{"formula": "Li2MgCr2O8", "sg": "C2/m", "xc": "a learned potential, on a structure that the potential relaxed and DFT didn't", "volume after relaxation with a machine-learning interatomic potential instead of DFT [Å³/atom]": 10.73, "energy of formation ΔE_f from a machine-learned interatomic potential at the geometry optimized with that potential rather than DFT [eV per atom]": -2.099, "ML-potential decomposition energy (negative if stable, structure relaxed by the potential and not by DFT) [meV/atom]": 25}
{"formula": "LiCuGa₂", "sg": "No. 225", "xc": "a learned potential, on a structure that the potential relaxed and DFT didn't", "volume after relaxation with a machine-learning interatomic potential instead of DFT [Å³/atom]": 13.91, "energy of formation ΔE_f from a machine-learned interatomic potential at the geometry optimized with that potential rather than DFT [eV per atom]": -0.204, "ML-potential decomposition energy (negative if stable, structure relaxed by the potential and not by DFT) [meV/atom]": 56}
{"formula": "CaHg₂", "sg": "No. 139", "xc": "a learned potential, on a structure that the potential relaxed and DFT didn't", "volume after relaxation with a machine-learning interatomic potential instead of DFT [Å³/atom]": 24.07, "energy of formation ΔE_f from a machine-learned interatomic potential at the geometry optimized with that potential rather than DFT [eV per atom]": -0.519, "ML-potential decomposition energy (negative if stable, structure relaxed by the potential and not by DFT) [meV/atom]": 41, "experimental value": "CaHg2 (phase not stated): formation enthalpy = -169 kJ/mol (298 K, Knudsen effusion mass spectrometry)"}
{"formula": "FeGaGe", "sg": "No. 129", "xc": "a learned potential, on a structure that the potential relaxed and DFT didn't", "volume after relaxation with a machine-learning interatomic potential instead of DFT [Å³/atom]": 14.36, "energy of formation ΔE_f from a machine-learned interatomic potential at the geometry optimized with that potential rather than DFT [eV per atom]": -0.117, "ML-potential decomposition energy (negative if stable, structure relaxed by the potential and not by DFT) [meV/atom]": 19}
{"formula": "Gd₂OsO₇", "sg": "No. 63", "xc": "a learned potential, on a structure that the potential relaxed and DFT didn't", "volume after relaxation with a machine-learning interatomic potential instead of DFT [Å³/atom]": 13.42, "energy of formation ΔE_f from a machine-learned interatomic potential at the geometry optimized with that potential rather than DFT [eV per atom]": -2.273, "ML-potential decomposition energy (negative if stable, structure relaxed by the potential and not by DFT) [meV/atom]": 101}
{"formula": "ZrNiB", "sg": "No. 62", "xc": "a learned potential, on a structure that the potential relaxed and DFT didn't", "volume after relaxation with a machine-learning interatomic potential instead of DFT [Å³/atom]": 12.18, "energy of formation ΔE_f from a machine-learned interatomic potential at the geometry optimized with that potential rather than DFT [eV per atom]": -0.588, "ML-potential decomposition energy (negative if stable, structure relaxed by the potential and not by DFT) [meV/atom]": 181}
{"formula": "LiBaGaN2", "sg": "P21/c", "xc": "a learned potential, on a structure that the potential relaxed and DFT didn't", "volume after relaxation with a machine-learning interatomic potential instead of DFT [Å³/atom]": 14.55, "energy of formation ΔE_f from a machine-learned interatomic potential at the geometry optimized with that potential rather than DFT [eV per atom]": -0.640, "ML-potential decomposition energy (negative if stable, structure relaxed by the potential and not by DFT) [meV/atom]": 43}
{"formula": "Rb₂CuO₂", "sg": "No. 139", "xc": "a learned potential, on a structure that the potential relaxed and DFT didn't", "volume after relaxation with a machine-learning interatomic potential instead of DFT [Å³/atom]": 22.21, "energy of formation ΔE_f from a machine-learned interatomic potential at the geometry optimized with that potential rather than DFT [eV per atom]": -1.116, "ML-potential decomposition energy (negative if stable, structure relaxed by the potential and not by DFT) [meV/atom]": 69}
{"formula": "Bi₂TcO₅", "sg": "No. 15", "xc": "a learned potential, on a structure that the potential relaxed and DFT didn't", "volume after relaxation with a machine-learning interatomic potential instead of DFT [Å³/atom]": 13.30, "energy of formation ΔE_f from a machine-learned interatomic potential at the geometry optimized with that potential rather than DFT [eV per atom]": -1.302, "ML-potential decomposition energy (negative if stable, structure relaxed by the potential and not by DFT) [meV/atom]": 16}
{"formula": "Na₄SiO₄", "sg": "No. 121", "xc": "a learned potential, on a structure that the potential relaxed and DFT didn't", "volume after relaxation with a machine-learning interatomic potential instead of DFT [Å³/atom]": 12.89, "energy of formation ΔE_f from a machine-learned interatomic potential at the geometry optimized with that potential rather than DFT [eV per atom]": -2.254, "ML-potential decomposition energy (negative if stable, structure relaxed by the potential and not by DFT) [meV/atom]": 126, "experimental value": "Na4SiO4 (P-1): volume = 12.71 Å³/atom (diffraction), formation enthalpy = -503.5 kcal/mol (298 K)"}
{"formula": "Na5LiSi2O7", "sg": "P1", "xc": "a learned potential, on a structure that the potential relaxed and DFT didn't", "volume after relaxation with a machine-learning interatomic potential instead of DFT [Å³/atom]": 12.06, "energy of formation ΔE_f from a machine-learned interatomic potential at the geometry optimized with that potential rather than DFT [eV per atom]": -2.489, "ML-potential decomposition energy (negative if stable, structure relaxed by the potential and not by DFT) [meV/atom]": 61}
{"formula": "Cu₂TaPN₄", "sg": "No. 82", "xc": "a learned potential, on a structure that the potential relaxed and DFT didn't", "volume after relaxation with a machine-learning interatomic potential instead of DFT [Å³/atom]": 11.03, "energy of formation ΔE_f from a machine-learned interatomic potential at the geometry optimized with that potential rather than DFT [eV per atom]": -0.374, "ML-potential decomposition energy (negative if stable, structure relaxed by the potential and not by DFT) [meV/atom]": 112}
{"formula": "CsAgF₄", "sg": "No. 12", "xc": "a learned potential, on a structure that the potential relaxed and DFT didn't", "volume after relaxation with a machine-learning interatomic potential instead of DFT [Å³/atom]": 21.39, "energy of formation ΔE_f from a machine-learned interatomic potential at the geometry optimized with that potential rather than DFT [eV per atom]": -1.720, "ML-potential decomposition energy (negative if stable, structure relaxed by the potential and not by DFT) [meV/atom]": 44}
{"formula": "NdO₅H₇", "sg": "No. 62", "xc": "a learned potential, on a structure that the potential relaxed and DFT didn't", "volume after relaxation with a machine-learning interatomic potential instead of DFT [Å³/atom]": 8.31, "energy of formation ΔE_f from a machine-learned interatomic potential at the geometry optimized with that potential rather than DFT [eV per atom]": -1.641, "ML-potential decomposition energy (negative if stable, structure relaxed by the potential and not by DFT) [meV/atom]": 23}
{"formula": "SrCo₂AsO", "sg": "No. 63", "xc": "a learned potential, on a structure that the potential relaxed and DFT didn't", "volume after relaxation with a machine-learning interatomic potential instead of DFT [Å³/atom]": 14.48, "energy of formation ΔE_f from a machine-learned interatomic potential at the geometry optimized with that potential rather than DFT [eV per atom]": -1.163, "ML-potential decomposition energy (negative if stable, structure relaxed by the potential and not by DFT) [meV/atom]": 204}
{"formula": "LiCo₂Si", "sg": "No. 225", "xc": "a learned potential, on a structure that the potential relaxed and DFT didn't", "volume after relaxation with a machine-learning interatomic potential instead of DFT [Å³/atom]": 10.11, "energy of formation ΔE_f from a machine-learned interatomic potential at the geometry optimized with that potential rather than DFT [eV per atom]": -0.379, "ML-potential decomposition energy (negative if stable, structure relaxed by the potential and not by DFT) [meV/atom]": -65}
{"formula": "Ho₂B₃F₁₅", "sg": "No. 161", "xc": "a learned potential, on a structure that the potential relaxed and DFT didn't", "volume after relaxation with a machine-learning interatomic potential instead of DFT [Å³/atom]": 12.08, "energy of formation ΔE_f from a machine-learned interatomic potential at the geometry optimized with that potential rather than DFT [eV per atom]": -3.566, "ML-potential decomposition energy (negative if stable, structure relaxed by the potential and not by DFT) [meV/atom]": 15}
{"formula": "Zr₅Ir₃Ga", "sg": "No. 193", "xc": "a learned potential, on a structure that the potential relaxed and DFT didn't", "volume after relaxation with a machine-learning interatomic potential instead of DFT [Å³/atom]": 18.55, "energy of formation ΔE_f from a machine-learned interatomic potential at the geometry optimized with that potential rather than DFT [eV per atom]": -0.658, "ML-potential decomposition energy (negative if stable, structure relaxed by the potential and not by DFT) [meV/atom]": 134}
{"formula": "Li2Ca5B2N6", "sg": "I-4m2", "xc": "a learned potential, on a structure that the potential relaxed and DFT didn't", "volume after relaxation with a machine-learning interatomic potential instead of DFT [Å³/atom]": 14.21, "energy of formation ΔE_f from a machine-learned interatomic potential at the geometry optimized with that potential rather than DFT [eV per atom]": -0.944, "ML-potential decomposition energy (negative if stable, structure relaxed by the potential and not by DFT) [meV/atom]": 139}
{"formula": "NaMgN", "sg": "Pnma", "xc": "a learned potential, on a structure that the potential relaxed and DFT didn't", "volume after relaxation with a machine-learning interatomic potential instead of DFT [Å³/atom]": 12.25, "energy of formation ΔE_f from a machine-learned interatomic potential at the geometry optimized with that potential rather than DFT [eV per atom]": -0.361, "ML-potential decomposition energy (negative if stable, structure relaxed by the potential and not by DFT) [meV/atom]": 145}
{"formula": "NdMn₆GaGe₅", "sg": "No. 63", "xc": "a learned potential, on a structure that the potential relaxed and DFT didn't", "volume after relaxation with a machine-learning interatomic potential instead of DFT [Å³/atom]": 14.83, "energy of formation ΔE_f from a machine-learned interatomic potential at the geometry optimized with that potential rather than DFT [eV per atom]": -0.309, "ML-potential decomposition energy (negative if stable, structure relaxed by the potential and not by DFT) [meV/atom]": 0.0}
{"formula": "SrMgVN₃", "sg": "No. 9", "xc": "a learned potential, on a structure that the potential relaxed and DFT didn't", "volume after relaxation with a machine-learning interatomic potential instead of DFT [Å³/atom]": 14.28, "energy of formation ΔE_f from a machine-learned interatomic potential at the geometry optimized with that potential rather than DFT [eV per atom]": -1.035, "ML-potential decomposition energy (negative if stable, structure relaxed by the potential and not by DFT) [meV/atom]": 40}
{"formula": "Lu₅Cr₃O₁₂", "sg": "No. 14", "xc": "a learned potential, on a structure that the potential relaxed and DFT didn't", "volume after relaxation with a machine-learning interatomic potential instead of DFT [Å³/atom]": 11.12, "energy of formation ΔE_f from a machine-learned interatomic potential at the geometry optimized with that potential rather than DFT [eV per atom]": -3.351, "ML-potential decomposition energy (negative if stable, structure relaxed by the potential and not by DFT) [meV/atom]": 55}
{"formula": "BeSiO3", "sg": "P21", "xc": "a learned potential, on a structure that the potential relaxed and DFT didn't", "volume after relaxation with a machine-learning interatomic potential instead of DFT [Å³/atom]": 9.52, "energy of formation ΔE_f from a machine-learned interatomic potential at the geometry optimized with that potential rather than DFT [eV per atom]": -3.085, "ML-potential decomposition energy (negative if stable, structure relaxed by the potential and not by DFT) [meV/atom]": 99}